DFT results

Formula; Space group; Case; Method; Result; expt.
CsKS3; Cmc21; start: r²SCAN; GW (G₀W₀@r2SCAN); calculated band gap Eg 3.49 eV; -
RbLaCdTe3; Cmcm; -; r2SCAN+rVV10; "ρ_calc 5.32 g/cm^3; decomposition energy (negative if stable) -5 meV per atom; E_coh 3.66 eV per atom"; -
Be2Co3Si; P-3m1, no. 164; -; r2SCAN; formation energy -0.43 eV per atom; -
Tl2SnTe5; I4/mcm; element: Tl; PBEsol, harmonic; "lowest Γ-point optical phonon frequency (PBEsol, negative if imaginary) 18 cm^-1; highest Γ-point phonon frequency without LO-TO splitting (PBEsol) 176 cm^-1; lowest phonon frequency at cell-doubling q-points (PBEsol, negative if imaginary) 11 cm^-1; PBEsol frequency of the most unstable phonon mode (negative, or 0 if no mode is unstable) 0 cm^-1; maximum phonon frequency (PBEsol) 176 cm^-1; average phonon frequency (PBEsol) 74 cm^-1"; -
PtCoFe2; P4/mmm, no. 123; -; r2SCAN; "ρ_calc 11.76 g/cm^3; E_coh 5.14 eV per atom; D(EF) 0.676 per eV per atom"; -
AuLu2LiO4; R3m, no. 160; -; HSE06; formation energy -2.61 eV per atom; -
Tl6SI4; P4/mnc; -; r2SCAN+rVV10; formation energy -0.65 eV per atom; formation enthalpy = -595 kJ/mol (at 298 K, by electromotive force measurements)
Mn3Li4O8; F222, no. 22; -; r2SCAN+U; "ρ_calc 4.12 g/cm^3; decomposition energy (negative if stable) 66 meV per atom"; -
MgLaNaSb2; P2_1/m, no. 11; -; r2SCAN; volume per atom 31.0 Å3/atom; -
MnCs2I4; P2_1/m, no. 11; -; PBE; formation energy -1.13 eV per atom; -
CdNi(CN)2; P31m; -; r2SCAN+rVV10; volume per atom 13.6 Å3/atom; -
YCo2Ge2; I4/mmm; -; r2SCAN; bulk elastic modulus 123 GPa; -